Calculated properties

Within r2SCAN meta-GGA, the Sc3CoGa3Sn2 (10-10) surface (P-62m) (slab thickness = 12.0 Å) is found to have a surface energy of 0.9 J/m².
CaAg2In2 (Fmmm) was studied in DFT-LDA, where its density of states within about 0.4 eV of the Fermi level equals 0.443 states/eV per atom.
ZrTi2Fe2Cu (I4mm) was studied in N12, where its density of states within about 0.4 eV of the Fermi level equals 0.868 states/eV per atom.
Within r2SCAN meta-GGA, Y3Cu9ZnGa5 (R32) (middle impurity pair) is found to have a lattice constant a of 9.061 Å, a lattice constant c of 23.68 Å and a shortest distance between the two Zn atoms of 3.945 Å.
Sr2HfS4 (Pbam) was studied in r2SCAN+SOC, where its hole mass (harmonic mean over directions) equals 0.638 m_e.
the In4GeS3 (100) surface (Pmmn) (slab thickness = 13.9 Å) was studied in HISS, where its calculated band gap equals 0.0 eV.
Nb2PN (P63/mmc) was studied in DFT (PBEsol), where its density of states within about 0.4 eV of the Fermi level equals 0.548 states/eV per atom.
La2Al2PbGe3 (P3m1) was studied in r2SCAN meta-GGA, where its longitudinal speed of sound in a polycrystal equals 3.674 km/s, its transverse speed of sound in a polycrystal equals 1.682 km/s and its elastic Debye temperature equals 192.7 K.
Within r2SCAN meta-GGA, AlIn3O4 (Amm2) is found to have a mean electron mass of 0.22 electron masses.
HfCuGaAl (Pmmm) was studied in r2SCAN meta-GGA, where its lattice constant a equals 3.937 Å, its lattice constant b equals 3.941 Å and its lattice constant c equals 4.044 Å.
Within HSE06 hybrid DFT, the Ca3InGa (001) surface (Cmcm) (slab thickness = 7.9 Å) (remark: doubtful: it includes the strain energy of another functional's geometry) is found to have a surface energy of 0.6 J/m².
Within sX-LDA, Ga5Al3As6Sb2 (Pm) is found to have a calculated widest gap near the Fermi level of 0.927 eV and a calculated gap between filled and empty levels of 0.927 eV.
WPd4Au (Pmmm) was studied in HSE06 hybrid DFT, where its density of states within about 0.2 eV of the Fermi level equals 0.423 states/eV per atom.
Within SevenNet-0 (machine-learned potential), Cd4MgS3Se2 (Cm) is found to have an energy of formation of -0.8 eV per atom.
Within PET-OMat-S (machine-learned potential), a neutral Ti-on-Zr antisite defect in ZrTi3N (Pm-3m) (35 atoms per supercell, pure elements as reference) is found to have a defect formation energy of -0.2 eV.
Li4ZnN2 (C2/m) was studied in DD-r2SCANH, where its onset of strong absorption (10 per μm) equals 3.833 eV, its reflectance at 589 nm equals 16.18 %, its refractive index at 589 nm equals 2.346, its extinction coefficient at 589 nm equals 0.000, its refractive index at 193 nm equals 2.353 and its extinction coefficient at 193 nm equals 1.146.
the Ga2SSeTe (010) surface (Cm) (slab thickness = 9.7 Å) was studied in SevenNet-0+D3(BJ) (machine-learned potential), where its surface energy equals 0.4 J/m².
Within OFR2, ScZr2InN (P4/mmm) is found to have a density of states within about 0.4 eV of the Fermi level of 0.668 states/eV per atom.
Within PET-OMat-S+D3(BJ) (machine-learned potential), Ca3CoMnO6 (R-3c) is found to have a volume of 12 Å³ per atom. Experimentally, Ca3CoMnO6 (R-3c) has a volume of 11.58 Å³/atom (diffraction).
A Rb-for-Ba substitution in barium zinc pyrophosphate (P-1) (1/4 substitution) was studied in DFT (PBEsol), where its net spin moment of the cell equals 0.977 μB and its largest spin moment on one atom equals 0.060 μB.
Within r2SCAN meta-GGA, MgCdSTe (Pmc21) is found to have a bulk modulus of 48 GPa.
Within HISS, the Hg3ZnTe4 (11-20) surface (R3m) (slab thickness = 9.1 Å) is found to have a calculated smallest direct gap of 1.778 eV.
La2Pd6Al (P-3m1) was studied in PET-OMat-S (machine-learned potential), where its shear modulus (Hill average) equals 34.96 GPa, its Young's modulus (Hill average) equals 94.17 GPa, its elastic constant C11 equals 168.8 GPa, its elastic constant C12 equals 68.80 GPa, its elastic constant C13 equals 78.32 GPa and its elastic constant C33 equals 135.4 GPa.
the La2Cu2O5 (010) surface (Pbam) (slab thickness = 5.2 Å) was studied in PBEsol+DMFT, where its largest lasting moment of a d shell in the paramagnet equals 0.741 μB and its largest instantaneous moment of a d shell equals 0.907 μB.
Ga substituting for In in ZrPdIn2 (P4/mmm) (1 in 16) was studied in r2SCAN meta-GGA, where its lattice constant a equals 3.218 Å, its lattice constant c equals 7.518 Å, its mean distance from the doped site to its 13 nearest neighbours equals 3.021 Å and its change in volume per atom equals -0.929 %.
A Mo-for-Ta substitution in Ta2Ni3Zn (P63/mmc) (1/12 substitution) was studied in DFT (PBEsol), where its density of states within about 0.4 eV of the Fermi level equals 1.065 states/eV per atom.
Within r2SCAN0, FrMnF3 (Pm-3m) is found to have a calculated widest gap near the Fermi level of 7.270 eV, a calculated gap between filled and empty levels of 7.270 eV and a largest spin moment on one atom of 4.527 μB.
The (100) surface of CdZn2STe2 (I-4m2) (8.4 Å film) was studied in rMS-RPBEl, where its electron affinity equals 3.7 eV.
Within DFT (PBEsol), a neutral C-on-N antisite defect in Ti4NbC3N2 (R-3m) (cell size N_atoms = 40) is found to have a density of states within about 0.4 eV of the Fermi level of 0.299 states/eV per atom.
SrMg2CrN4 (Pmn21) was studied in DFT (PBEsol) (remark: without LO-TO splitting), where its top optical phonon equals 882 cm⁻¹.
The (001) surface of wolframite-type InVO4 (P2/c) (7.4 Å film) was studied in HSE06 hybrid DFT, where its electron affinity equals 4.3 eV.
A Si-for-As substitution (next to 2 Al and 2 In) in In4AlPAs4 (I-4m2) (1/12 substitution) was studied in HSE06 hybrid DFT (remark: doubtful: it includes the strain energy of another functional's geometry), where its substitution energy equals 2.3 eV.